TiWC (space group P3m1) by PBEsol => elastic constant C13 134.0 GPa, elastic constant C33 485.2 GPa, elastic constant C44 102.9 GPa, Drude plasma energy (mean over directions) 1.719 eV, Drude plasma energy (in the basal plane) 1.604 eV, Drude plasma energy (along c) 1.927 eV
B₂AsSb (space group P4̄m2) by PBEsol => elastic constant C13 66.17 GPa, elastic constant C33 231.3 GPa, elastic constant C44 120.6 GPa, Poisson's ratio (Hill average) 0.166, Vickers hardness (empirical estimate) 15.54 GPa, longitudinal speed of sound in a polycrystal 6.657 km/s
InAl₂BN₄ (space group P4̄2m), -2% uniaxial deformation along [001] by PBEsol => elastic constant C13 166.2 GPa, elastic constant C33 295.7 GPa, elastic constant C44 158.5 GPa, energy relative to the unstrained cell 2.658 meV/atom, uniaxial stress, positive in tension -3.942 GPa, Poisson's ratio (Hill average) 0.269
ZrWC₂ (space group P6̄m2) by PBEsol => elastic constant C13 163.4 GPa, elastic constant C33 628.3 GPa, elastic constant C44 124.2 GPa, Drude plasma energy (mean over directions) 3.477 eV, Drude plasma energy (in the basal plane) 2.872 eV, Drude plasma energy (along c) 4.448 eV
BeZnS₂ (space group P4̄m2) by PBEsol => elastic constant C13 68.10 GPa, elastic constant C33 133.9 GPa, elastic constant C44 61.05 GPa, Poisson's ratio (Hill average) 0.275, longitudinal speed of sound in a polycrystal 6.577 km/s, transverse speed of sound in a polycrystal 3.662 km/s
Ta₂RuCu (space group I4/mmm) by r2SCAN => elastic constant C13 189.9 GPa, elastic constant C33 338.3 GPa, elastic constant C44 108.8 GPa, Drude plasma energy (mean over directions) 5.737 eV, Drude plasma energy (in the basal plane) 5.836 eV, Drude plasma energy (along c) 5.533 eV
defect chalcopyrite HgGa2S4 (space group I-4) by PBEsol => elastic constant C13 34.28 GPa, elastic constant C33 60.83 GPa, elastic constant C44 33.23 GPa, Poisson's ratio (Hill average) 0.266, longitudinal speed of sound in a polycrystal 3.786 km/s, transverse speed of sound in a polycrystal 2.139 km/s
NbMo₂ (space group P3̄m1) by r2SCAN => elastic constant C13 191.7 GPa, elastic constant C33 318.1 GPa, elastic constant C44 120.4 GPa, Drude plasma energy (mean over directions) 7.959 eV, Drude plasma energy (in the basal plane) 7.902 eV, Drude plasma energy (along c) 8.072 eV
hexagonal cadmium sulfide by PBEsol => elastic constant C13 45.40 GPa, elastic constant C33 95.75 GPa, elastic constant C44 15.00 GPa, Poisson's ratio (Hill average) 0.372, longitudinal speed of sound in a polycrystal 4.187 km/s, transverse speed of sound in a polycrystal 1.893 km/s; vs expt.: C13 51 GPa, C33 93.7 GPa (wurtzite), C44 15.04 GPa (wurtzite), Poisson's ratio 0.38, longitudinal speed of sound 4.25 km/s (single crystal, low temperature, resonant Brillouin scattering), transverse speed of sound 1.79 km/s
TaMoCAs (space group P3m1) by PBEsol => elastic constant C13 173.3 GPa, elastic constant C33 503.3 GPa, elastic constant C44 210.1 GPa, Drude plasma energy (mean over directions) 3.002 eV, Drude plasma energy (in the basal plane) 2.714 eV, Drude plasma energy (along c) 3.509 eV
TaMo (space group P4/nmm) by PBEsol => elastic constant C13 169.9 GPa, elastic constant C33 375.3 GPa, elastic constant C44 94.96 GPa, Poisson's ratio (Hill average) 0.318, longitudinal speed of sound in a polycrystal 5.221 km/s, transverse speed of sound in a polycrystal 2.699 km/s
epsilon-titanium hydride (space group I4/mmm), P = 12 GPa by PBEsol => elastic constant C13 163.1 GPa, elastic constant C33 219.5 GPa, elastic constant C44 34.65 GPa, Poisson's ratio (Hill average) 0.407, longitudinal speed of sound in a polycrystal 7.616 km/s, transverse speed of sound in a polycrystal 3.009 km/s
hexagonal close-packed ruthenium, P = 6 GPa by PBEsol => elastic constant C13 214.2 GPa, elastic constant C33 753.0 GPa, elastic constant C44 217.2 GPa, Poisson's ratio (Hill average) 0.251, longitudinal speed of sound in a polycrystal 7.293 km/s, transverse speed of sound in a polycrystal 4.204 km/s; vs expt.: Ru (hcp, P63/mmc) at ambient pressure: C13 168 GPa (300 K), C33 624.2 GPa, Poisson's ratio 0.251, longitudinal speed of sound 6534 m/s, transverse speed of sound 3740 m/s; Ru (hexagonal, P63/mmc) at ambient pressure: C44 189.2 GPa (single crystal, 293 K, ultrasonic)
AlWCN (space group P3m1) by PBEsol => elastic constant C13 130.1 GPa, elastic constant C33 441.7 GPa, elastic constant C44 31.99 GPa, Drude plasma energy (mean over directions) 3.055 eV, Drude plasma energy (in the basal plane) 3.054 eV, Drude plasma energy (along c) 3.057 eV
AlB2-type tantalum diboride, P = 6 GPa by PBEsol => elastic constant C13 230.7 GPa, elastic constant C33 520.0 GPa, elastic constant C44 244.5 GPa, Poisson's ratio (Hill average) 0.228, longitudinal speed of sound in a polycrystal 7.172 km/s, transverse speed of sound in a polycrystal 4.259 km/s
magnesium germanium nitride (MgGeN₂) (space group I4̄2d) by PBEsol => elastic constant C13 137.0 GPa, elastic constant C33 176.9 GPa, elastic constant C44 136.1 GPa, Poisson's ratio (Hill average) 0.284, longitudinal speed of sound in a polycrystal 7.720 km/s, transverse speed of sound in a polycrystal 4.242 km/s
hcp Y (space group P63/mmc) by PBEsol => elastic constant C13 24.18 GPa, elastic constant C33 83.43 GPa, elastic constant C44 25.92 GPa, Poisson's ratio (Hill average) 0.239, longitudinal speed of sound in a polycrystal 4.061 km/s, transverse speed of sound in a polycrystal 2.378 km/s; vs expt.: C13 21 GPa (hcp, single crystal, 300 K), C33 76.9 GPa (hcp, single crystal, 300 K), C44 24.7 GPa (α, hcp, single crystal), Poisson's ratio 0.265 (hcp), longitudinal speed of sound 4280 m/s (α), transverse speed of sound 2.38 km/s (293 K)
rutile SnO2 (space group P42/mnm), at 3 GPa by PBEsol => elastic constant C13 155.8 GPa, elastic constant C33 420.3 GPa, elastic constant C44 91.39 GPa, Poisson's ratio (Hill average) 0.313; vs expt.: SnO2 (P42/mnm) at ambient pressure: C33 449 GPa (single crystal, ultrasonic pulse superposition), C44 103.1 GPa (single crystal, 300 K), Poisson's ratio 0.29 (298 K); SnO2 (cassiterite (rutile structure), P42/mnm) at ambient pressure: C13 155.5 GPa (298 K)
Ru₃Cu (space group P6̄m2) by PBEsol => elastic constant C13 158.8 GPa, elastic constant C33 467.4 GPa, elastic constant C44 97.83 GPa, Drude plasma energy (mean over directions) 6.653 eV, Drude plasma energy (in the basal plane) 7.260 eV, Drude plasma energy (along c) 5.232 eV
LaHg₂ (space group P6/mmm) by PBEsol => elastic constant C13 44.04 GPa, elastic constant C33 60.51 GPa, elastic constant C44 24.96 GPa, Poisson's ratio (Hill average) 0.297, longitudinal speed of sound in a polycrystal 2.935 km/s, transverse speed of sound in a polycrystal 1.577 km/s
2H-Si₀.₅Ge₀.₅ by PBEsol => elastic constant C13 28.75 GPa, elastic constant C33 191.3 GPa, elastic constant C44 45.14 GPa, Poisson's ratio (Hill average) 0.215, Vickers hardness (empirical estimate) 8.629 GPa, longitudinal speed of sound in a polycrystal 6.314 km/s
TaMo₂ (space group I4/mmm), cell parameters taken from WMo₂ by PBE => elastic constant C13 185.1 GPa, elastic constant C33 463.4 GPa, elastic constant C44 111.6 GPa, Poisson's ratio (Hill average) 0.308, longitudinal speed of sound in a polycrystal 5.840 km/s, transverse speed of sound in a polycrystal 3.075 km/s
TiNbC₂ (space group P3̄m1) by PBEsol => elastic constant C13 129.6 GPa, elastic constant C33 659.6 GPa, elastic constant C44 130.6 GPa, Drude plasma energy (mean over directions) 4.630 eV, Drude plasma energy (in the basal plane) 4.883 eV, Drude plasma energy (along c) 4.079 eV
ZrMoSi₂ (space group R3̄m), cell parameters taken from ZrTaSi₂ by r2SCAN => elastic constant C13 99.40 GPa, elastic constant C33 158.2 GPa, elastic constant C44 82.40 GPa, Drude plasma energy (mean over directions) 3.487 eV, Drude plasma energy (in the basal plane) 3.943 eV, Drude plasma energy (along c) 2.320 eV
ordered Ta₀.₅Nb₀.₅C (space group P3̄m1) by PBEsol => elastic constant C13 192.9 GPa, elastic constant C33 654.4 GPa, elastic constant C44 140.2 GPa, Drude plasma energy (mean over directions) 4.731 eV, Drude plasma energy (in the basal plane) 4.349 eV, Drude plasma energy (along c) 5.414 eV
hcp hafnium (space group P6₃/mmc) by PBEsol => elastic constant C13 74.48 GPa, elastic constant C33 210.3 GPa, elastic constant C44 52.06 GPa, Poisson's ratio (Hill average) 0.288, longitudinal speed of sound in a polycrystal 3.725 km/s, transverse speed of sound in a polycrystal 2.031 km/s; vs expt.: C13 65.8 GPa (hcp, single crystal, 73 K, contains 4.1 mass% Zr), C33 197 GPa (hcp, single crystal), C44 55.7 GPa (hexagonal, single crystal, 293 K), Poisson's ratio 0.28 (Voigt-Reuss-Hill average from elastic constants), longitudinal speed of sound 3840 m/s, or 3.84 km/s (polycrystal), transverse speed of sound 2000 m/s (hcp)
HfWCN (space group P3m1) by PBEsol => elastic constant C13 120.9 GPa, elastic constant C33 789.8 GPa, elastic constant C44 165.1 GPa, Drude plasma energy (mean over directions) 3.668 eV, Drude plasma energy (in the basal plane) 4.387 eV, Drude plasma energy (along c) 1.363 eV
ordered Ga₀.₅Al₀.₅P (space group P3m1) by PBEsol => elastic constant C13 41.72 GPa, elastic constant C33 181.7 GPa, elastic constant C44 38.71 GPa, Poisson's ratio (Hill average) 0.266, Vickers hardness (empirical estimate) 7.236 GPa, longitudinal speed of sound in a polycrystal 6.797 km/s
TiV₂CN₂ (space group P6̄m2) by PBEsol => elastic constant C13 114.8 GPa, elastic constant C33 809.0 GPa, elastic constant C44 171.3 GPa, largest spin moment on one atom 0.338 μB, Drude plasma energy (mean over directions) 3.499 eV, Drude plasma energy (in the basal plane) 3.919 eV
HfTaC₂ (space group P3̄m1) by PBEsol => elastic constant C13 118.0 GPa, elastic constant C33 682.8 GPa, elastic constant C44 121.9 GPa, Drude plasma energy (mean over directions) 4.993 eV, Drude plasma energy (in the basal plane) 4.997 eV, Drude plasma energy (along c) 4.985 eV
magnesium metagermanate ilmenite, P = 12 GPa by PBEsol => elastic constant C13 134.0 GPa, elastic constant C33 347.6 GPa, elastic constant C44 108.1 GPa, Poisson's ratio (Hill average) 0.286, longitudinal speed of sound in a polycrystal 8.573 km/s, transverse speed of sound in a polycrystal 4.690 km/s; vs expt.: MgGeO3 (ilmenite structure, R-3) at ambient pressure: longitudinal speed of sound 7.97 km/s (polycrystal), transverse speed of sound 4.21 km/s (polycrystal)
ScGaAl₂N₄ (space group P4mm) by PBEsol => elastic constant C13 152.3 GPa, elastic constant C33 393.4 GPa, elastic constant C44 215.0 GPa, Poisson's ratio (Hill average) 0.199, longitudinal speed of sound in a polycrystal 9.643 km/s, transverse speed of sound in a polycrystal 5.910 km/s